First-principles data

hexagonal FeInO₃ by HSE => theoretical bandgap 3.09 eV
GdHS (P-6m2, hexagonal) by r²SCAN => V/N 15.7 Å3/atom
CeSc₃Al₄ (R-3m, rhombohedral) by r²SCAN => V/N 20.8 Å3/atom
ScTa₄N₅ (P6₃/mmc, hexagonal) by r²SCAN => ρ 12.97 g cm⁻³, decomposition energy ΔEd (compound minus competing phases) 23 meV/atom, cohesive energy Ec 7.52 eV atom⁻¹, density of states at the Fermi level 0.024 per eV per atom
manganese(II) selenide (P4/nmm, tetragonal) by r²SCAN => theoretical Eg^dir 2.48 eV [measured: MnSe (F-43m): band gap = 3.4 eV (film)]
CdCO3 (Pnma) by r²SCAN => ρ 4.84 g cm⁻³, decomposition energy ΔEd (compound minus competing phases) 34 meV/atom, cohesive energy Ec 4.92 eV atom⁻¹ [measured: CdCO3 (otavite, R-3c): density = 5.03 g/cm³]
BaSr₅Sn₃ (Imm2, orthorhombic) by GGA-PBE => theoretical Eg^dir 0.41 eV
RbAlSiS₄ (I-4, tetragonal) by GW (G0W0@r2SCAN) => theoretical bandgap 5.88 eV
OsO₂F (C222₁, orthorhombic) by r²SCAN => largest local moment 0.75 μ_B, μ0M 0.00 T, absolute spin polarisation at the Fermi level 0.0 %, ferromagnetic stabilization energy relative to the lowest competing magnetic order -57 meV per magnetic atom
Ra₃Dy₄O₉ (R32, rhombohedral) by r²SCAN => ΔHf -3.43 eV atom⁻¹
UMo₂Ir₁₇ (R-3m, rhombohedral) by r²SCAN => V/N 14.7 Å3/atom
LiMnRuBr6 (P312), double counting: following, kelvin: 600 by PBEsol+DMFT at 600 K, paramagnetic => PM-phase electronic gap within DMFT 0.5 eV, largest dynamically screened local magnetic moment along a single axis in the paramagnetic phase (DMFT) 4.8 μ_B